DFT results

Q: What does LDA give for ordered CsCl0.5Br0.5 (P4mm, tetragonal)?
A: The calculated electronic band gap is 4.70 eV.

Task: estimate the SCAN result for WP2 (C2/m) (+1.2% uniaxial strain along [001]).
Answer: density of states within about 0.2 eV of the Fermi energy 0.238 states/eV per atom

Task: estimate the LDA result for CaLa2TiO6 (P2_1/c, monoclinic) ([010] axis strained uniaxially by -1.5%).
Answer: elastic strain energy 1.357 meV per atom and tension-positive uniaxial stress -2.221 GPa

Task: estimate the LAK result for Sn2FeTaO6 (P4/mmm, tetragonal) (remark: not the ground state; doubtful: it includes the strain energy of another functional's geometry).
Answer: E_f -1.97 eV atom⁻¹

Task: estimate the PBEsol result for PdIn3 (Pm-3m, cubic) (at the lattice parameters of PdCd3).
Answer: bulk modulus B 151 GPa

Q: What does LDA give for WSTe (P-6m2, hexagonal) (remark: doubtful: the gap is so narrow that the bands may be crossed or inverted)?
A: The calculated electronic band gap is 0.08 eV.

Q: What does LDA give for Ge2SbPO (Cm, monoclinic) ((100) biaxial strain, ε = -2.25%)?
A: The calculated electronic band gap is 0.00 eV.

Q: What does r²SCAN give for Sn3CO8 (Cmmm, orthorhombic)?
A: The calculated direct gap E_g,dir is 0.251 eV.

Q: What does r2SCAN+rVV10 give for HfZr4C2N3 (R3m) (at 8 GPa) (remark: doubtful)?
A: The density of states within about 0.2 eV of the Fermi energy is 0.221 states/eV per atom.

Q: What does PBEsol give for LiAgH2 (R-3m, rhombohedral)?
A: The minimum optical phonon frequency ω_min at the Γ point (imaginary modes negative) is 184.0 cm⁻¹.

Task: estimate the LDA (VWN) result for ε-InSe ((0001) biaxial strain, ε = +3%).
Answer: calculated electronic band gap 0.00 eV
As measured, unstrained InSe (P-6m2) has a band gap of 1.31 eV (4 K, near-band-edge photoluminescence peak).

Q: What does PBEsol give for A15-type V3Ge ([111] axis strained uniaxially by +2%)?
A: The density of states within about 0.2 eV of the Fermi energy is 1.480 states/eV per atom, the elastic strain energy is 2.157 meV per atom and the tension-positive uniaxial stress is 2.925 GPa.

Task: estimate the PBEsol result for Ga5InAs6 (P3m1, trigonal).
Answer: minimum optical phonon frequency ω_min at the Γ point (imaginary modes negative) 33.62 cm⁻¹

Q: What does PBE give for ordered Sn0.25Ge0.5Si0.25O2 (Imm2, orthorhombic) (remark: doubtful: it includes the strain energy of another functional's geometry)?
A: The E_f is -1.77 eV atom⁻¹.

Q: What does vdW-DF give for Sc2InGaAl2N6 (C2, monoclinic) (external pressure of 4 GPa)?
A: The calculated electronic band gap is 1.88 eV.

Q: What does PBE give for cubic CsHgCl3 (Pm-3m, cubic) ([110] axis strained uniaxially by +1.5%)?
A: The minimum optical phonon frequency ω_min at the Γ point (imaginary modes negative) is 33.40 cm⁻¹.

Task: estimate the PBE result for ZrTiSi2 (P21/m) (+2% biaxial strain in the (100) plane).
Answer: density of states within about 0.2 eV of the Fermi energy 0.306 states/eV per atom, elastic strain energy 11.79 meV per atom and average of the two in-plane principal stresses (tension taken as positive) 5.475 GPa

Task: estimate the rSCAN result for LaTiO3 (P3m1, trigonal) (at the lattice parameters of LaLuO3).
Answer: calculated electronic band gap 0.00 eV
When unstrained LaTiO3 (phase not stated) is measured, the band gap is 0.2 eV (antiferromagnetic insulating state, below 125 K).

Q: What does PET-OMAD-S (machine-learned potential) give for ordered In0.75Ga0.25Sb0.25P0.75 (R3m, rhombohedral) ((0001) biaxial strain, ε = -1.5%) (remark: without LO-TO splitting)?
A: The highest Γ-point phonon frequency is 314 cm⁻¹.

Task: estimate the AM05 result for InN (P6_3/mmc, hexagonal).
Answer: E − E_WZ 349.8 meV per atom

Task: estimate the r2SCANh result for SnZnTe2 (P-6m2, hexagonal).
Answer: calculated electronic band gap 1.43 eV

Task: estimate the PET-OMAD-S (machine-learned potential) result for HgGeSbBi (R3m, rhombohedral).
Answer: atomic volume 33.2 Å³/atom

Q: What does EAM (force field) give for Fe2Pd (P-6m2)?
A: The minimum optical phonon frequency ω_min at the Γ point (imaginary modes negative) is 45.36 cm⁻¹.

Task: estimate the LDA result for Ag4In2SnSb (Pmm2) (remark: doubtful: it includes the strain energy of another functional's geometry).
Answer: E_f 0.10 eV atom⁻¹

Q: What does LDA give for CuPt-ordered In0.5Ga0.5As (R3m, rhombohedral) (remark: doubtful)?
A: The theoretical density is 5.610 g/cm3.

Task: estimate the PBE result for Ti2Nb3Mo3 (Pmm2, orthorhombic).
Answer: atomic volume 16.7 Å³/atom

Task: estimate the r2SCAN0 result for Na2H4NiSe2O10 (P-1, triclinic) ((100) biaxial strain, ε = -2%).
Answer: largest atomic spin magnetic moment 1.792 μB

Task: estimate the PBEsol result for KNaTiO3 (C2/c) (-1.5% uniaxial strain along [010]).
Answer: distance from Na to its farthest first-shell neighbor 2.325 angstrom and strain averaged over the two transverse directions 0.368 %

Q: What does PBEsol give for Fe3CoPdNi (Amm2)?
A: The density of states within about 0.2 eV of the Fermi energy is 0.833 states/eV per atom, the spin polarization near the Fermi level is -62.76 % and the largest atomic spin magnetic moment is 2.787 μB.

Task: estimate the PET-OMat-S (machine-learned potential) result for Hf7CN6 (R-3m).
Answer: atomic volume 11.8 Å³/atom

Q: What does PET-OMat-S (machine-learned potential) give for In2AlN2P (Pm, monoclinic) (remark: without LO-TO splitting)?
A: The highest Γ-point phonon frequency is 602 cm⁻¹.

Q: What does PET-OMat-S+D3(BJ) (machine-learned potential) give for ordered Cs0.5Na0.5PbCl3 (P4/mmm, tetragonal)?
A: The isotropic shear modulus μ (Hill approximation) is 10.11 GPa, the polycrystalline Young's modulus (Hill) is 25.99 GPa, the second-order elastic constant C11 is 51.32 GPa, the second-order elastic constant C12 is 7.09 GPa, the second-order elastic constant C13 is 4.81 GPa and the second-order elastic constant C33 is 46.44 GPa.